{"formula": "trigonal TaNbC", "sg": "P3m1", "case": "W at the Nb position (WNb), sublattice concentration 1/9", "xc": "LAK", "remark": "doubtful: it includes the strain energy of another functional's geometry", "ΔE_sub [eV]": 0.8}
{"formula": "211 MAX phase Nb2AlC", "case": "Si at the Al position (SiAl), sublattice concentration 1/8", "xc": "GGA-PBEsol", "cell length a [Å]": 3.093, "c-axis length [Å]": 13.71, "average distance from the dopant site to its 12 nearest neighbors [Å]": 2.945, "lattice volume change on a per-atom basis [%]": -0.644}
{"formula": "orthorhombic antimony selenide", "sg": "Pnma", "case": "two-dimensional crystal, 1-layer slab", "xc": "PBE+rVV10L", "remark": "doubtful: it includes the strain energy of another functional's geometry", "ΔE_f [eV atom⁻¹]": -0.2}
{"formula": "tetragonal Li2ZnSnSe4", "sg": "I-4", "case": "Fe at the Zn position (FeZn), sublattice concentration 1/4", "xc": "MACE-MPA-0 (machine-learned potential)", "ΔE_sub [eV]": 1.4}
{"formula": "tetragonal strontium titanate", "sg": "I4/mcm", "case": "(100) slab, d_slab = 11.1 Å", "expt.": "SrTiO3 (cubic perovskite, Pm-3m): ionisation energy 7.5 eV ((001) face, photoelectron spectroscopy)", "xc": "GGA-PBE", "ionization energy [eV]": 6.2}
{"formula": "Cu2InGaO4", "sg": "P-3m1", "xc": "PBE+D3(BJ)", "calculated widest band gap in the vicinity of the Fermi level [eV]": 0.210, "calculated energy gap between occupied and unoccupied states [eV]": 0.210}
{"formula": "monoclinic TlGeF3", "sg": "P21/m", "xc": "rev-vdW-DF2", "cell length a [Å]": 4.791, "b-axis lattice constant [Å]": 5.910, "c-axis length [Å]": 7.221, "theoretical density [g/cm³]": 5.623, "mean nearest-neighbor separation [Å]": 2.070, "β (conventional cell) [degrees]": 105.2}
{"formula": "trigonal LiIn2", "sg": "P-3m1", "case": "(0001) slab, d_slab = 21.7 Å", "xc": "PET-OMat-S (machine-learned potential)", "γ_surf [J/m2]": 0.6}
{"formula": "FeB-type HfSi", "sg": "Pnma", "case": "(100) surface, 13.8 Å film", "xc": "r²SCAN", "electronic DOS in a window of about ±0.2 eV centered on the Fermi energy [states/eV per atom]": 0.426}
{"formula": "monoclinic Hg2ZnTe3", "sg": "Cc", "xc": "GGA-PBEsol", "average distance d_avg from Hg to the 4 nearest atoms [Å]": 2.814}
{"formula": "orthorhombic IrPt2", "sg": "Immm", "case": "(001) slab, d_slab = 12.5 Å", "xc": "GGA-PBE", "γ_surf [J/m2]": 1.9}
{"formula": "orthorhombic tantalum pentoxide", "sg": "Cmmm", "case": "(110) slab, d_slab = 3.7 Å", "expt.": "bulk Ta2O5 (Amm2): band gap 4.0 eV (powder, diffuse reflectance)", "xc": "GGA-PBE", "calculated lowest direct bandgap [eV]": 2.901}
{"formula": "SrCd2P2", "case": "film, in (0001) orientation,, ~15 Å thick, indexed on the ordered crystal's axes", "xc": "HSE06@PBE", "calculated energy gap [eV]": 1.4}
{"formula": "trigonal molybdenum phosphide", "sg": "P3m1", "case": "neutral B in an interstitial position (B_{i}), supercell of 36 atoms", "xc": "r²SCAN", "electronic DOS in a window of about ±0.4 eV centered on the Fermi energy [states/eV per atom]": 0.328}
{"formula": "tetragonal ZrVAl6", "sg": "P4/mmm", "xc": "GGA-PBE", "electronic DOS in a window of about ±0.4 eV centered on the Fermi energy [states/eV per atom]": 0.548, "spin polarisation near the Fermi level [%]": 26.15, "highest spin magnetic moment among all atomic sites [μB]": 1.634}
{"formula": "trigonal silicon carbide", "sg": "P3m1", "case": "Bi at the Si position (BiSi) (site 3 of 5), sublattice concentration 1/20", "expt.": "undoped SiC (phase not stated): band gap 3.23 eV (one of several polytypes)", "xc": "GFN1-xTB (tight binding)", "calculated widest band gap in the vicinity of the Fermi level [eV]": 2.208, "calculated energy gap between occupied and unoccupied states [eV]": 0.000}